Calculated properties

Task: estimate the HSE06@PBE result for a neutral carbon vacancy (site 1 of 5) in ordered Ge$_{0.2}$Si$_{0.8}$C (P3m1) (simulation box of 40 atoms).
Answer: calculated largest E$_{g}$ near the Fermi energy 1.067 eV and calculated energy gap between occupied and unoccupied states 0.442 eV

Q: What does DFT-PBE give for a (111)-oriented film of cobalt metal (about 8 Å thick, with rhodium in place of the outermost cobalt)?
A: The mean NN distance is 2.496 Å, the z$_{max}$ − z$_{min}$ of the atomic positions is 6.343 Å and the first-neighbor distance from a substitutional site to the film's host atoms is 2.590 Å.

Task: estimate the DFT-PBEsol result for Co2 Ni1 Pt1 (Cmmm).
Answer: unit-cell edge length a 5.051 Å, b-axis lattice constant 7.225 Å, unit cell dimension c 2.581 Å, calculated density 13.11 g/cm3, mean NN distance 2.526 Å and average distance between Co and its 12 nearest neighbours 2.554 Å

Task: estimate the DFT (LDA) result for L12 trinickel silicide (remark: doubtful).
Answer: near-Fermi-level density of states (DOS, window half-width ≈ 0.2 eV) 0.461 states/eV per atom

Q: What does r2SCAN+D3(BJ) give for gallium(III) phosphide (I$\bar{4}$m2) (ε$_{biaxial}$ = +1.5%, strain plane (001))?
A: The calculated largest E$_{g}$ near the Fermi energy is 1.699 eV and the calculated energy gap between occupied and unoccupied states is 1.699 eV.
In experiments on unstrained GaP (cubic, F-43m), the band gap is 2.26 eV (300 K).

Task: estimate the MACE-MPA-0 (machine-learned potential) result for Mg4 Ni3 (C2/m).
Answer: modulus of rigidity (Hill average) 24.53 GPa, Hill-averaged Young's modulus 65.66 GPa, VRH Poisson's ratio 0.338, longitudinal sound speed in the polycrystalline material 5.030 km s⁻¹, shear sound speed (polycrystalline) 2.487 km s⁻¹ and elastic-constant Debye temperature T$_{D}$ 327.5 K

Q: What does DFT (LDA) give for Ag2 Co5 (C2/m)?
A: The near-Fermi-level density of states (DOS, window half-width ≈ 0.4 eV) is 1.043 states/eV per atom, the spin polarization around the Fermi energy is -63.67 % and the highest spin magnetic moment among all atomic sites is 1.667 μB.

Task: estimate the DFT-PBE result for neutral nickel on the zinc site in L10 NiZn (+3% biaxial strain in the (001) plane, 32-atom supercell).
Answer: average outward movement of the atoms coordinating the defect site -0.021 Å and maximum host-atom displacement Δr$_{max}$ 0.055 Å

Task: estimate the HSEsol result for a sheet of WMoTe4 (Cm) (1 layer).
Answer: calculated minimum direct band gap 1.459 eV

Q: What does DFT-PBEsol give for a neutral rhenium vacancy (site 2 of 2) in B8 Re3 W1 (Cm) (24-atom cell, μ$_{i}$ = μ$_{i}$(pure element))?
A: The E$_{form}$ is 5.82 eV.

Q: What does MACE-MPA-0 (machine-learned potential) give for Ge1 O4 Ti1 (Cmmm)?
A: The modulus of rigidity (Hill average) is 111.4 GPa and the Hill-averaged Young's modulus is 279.2 GPa.

Q: What does DFT (LDA) give for an ordered Sn$_{0.5}$Ge$_{0.5}$S(010) slab (Cm) (film thickness 7.8 Å)?
A: The calculated minimum direct band gap is 0.891 eV.

Q: What does DFT (LDA) give for a 2D form of ordered BiSbTe$_{2.5}$Se$_{0.5}$ (Cm) (2 monolayers)?
A: The calculated minimum direct band gap is 0.450 eV.

Q: What does MACE-MPA-0+D3(BJ) (machine-learned potential) give for K1 Na2 Nb2 O9 Ta1 (Pm)?
A: The highest Γ-point phonon frequency of the simulation cell is 907.0 1/cm and the mixing energy relative to K$_{3}$TaNb$_{2}$O$_{9}$ and Na$_{3}$TaNb$_{2}$O$_{9}$ in the Amm2 structure is -0.692 meV atom⁻¹.

Task: estimate the DFT-PBE result for an As2 Cu1(100) slab (Pnnm) (film thickness 11.9 Å).
Answer: γ$_{surf}$ 0.77 J/m^2

Q: What does DFT-HSE06 give for the (001) surface of CaMoO4 (I41/a) (5.5 Å film)?
A: The calculated minimum direct band gap is 5.216 eV.
Experimentally, bulk CaMoO4 (I41/a) has a band gap of 4.76 eV (single crystal, optical absorption edge).

Q: What does optB88-vdW give for the (100) surface of NiCu5 (C2/m) (8.2 Å film)?
A: The γ$_{surf}$ is 1.57 J/m^2.

Q: What does DFT-PBE give for a L12 Pd$_{3}$Fe(111) slab (film thickness 4.5 Å)?
A: The mean NN distance is 2.582 Å, the height difference between the highest and lowest nuclei in the film is 2.280 Å and the shortest interatomic distance is 2.582 Å.

Q: What does DFT (LDA) give for a (100)-oriented film of Co2 Ru1 (t$_{film}$ ≈ 9 Å, surface ∥ parent {10-12}_hex)?
A: The magnetization M is 0.86 Bohr magnetons per atom.

Task: estimate the DFT-PBEsol result for a palladium substitutional on lithium in lithium fluoride (substitution level 1/27).
Answer: net μ$_{spin}$ per cell 1 μB and highest spin magnetic moment among all atomic sites 0.746 μB

Q: What does DFT-r2SCAN give for the (100) surface of TaMoN (P4/nmm) (4.6 Å film)?
A: The E$_{vac}$ − E$_{F}$ is 4.12 eV.

Q: What does DFT-PBEsol give for a neutral germanium vacancy (site 2 of 5) in ordered Si$_{0.5}$Ge$_{2.5}$N$_{4}$ (Pm) (simulation box of 28 atoms)?
A: The average outward movement of the atoms coordinating the defect site is 0.014 Å and the maximum host-atom displacement Δr$_{max}$ is 0.230 Å.

Q: What does DFT-r2SCAN give for a rutile germanium oxide(110) slab (P4$_{2}$/mnm) (film thickness 9.4 Å)?
A: The ionization potential (IP) is 8.01 eV.

Q: What does DFT-r2SCAN give for C1 Si5 (Amm2)?
A: The formation enthalpy is 0.30 eV per atom.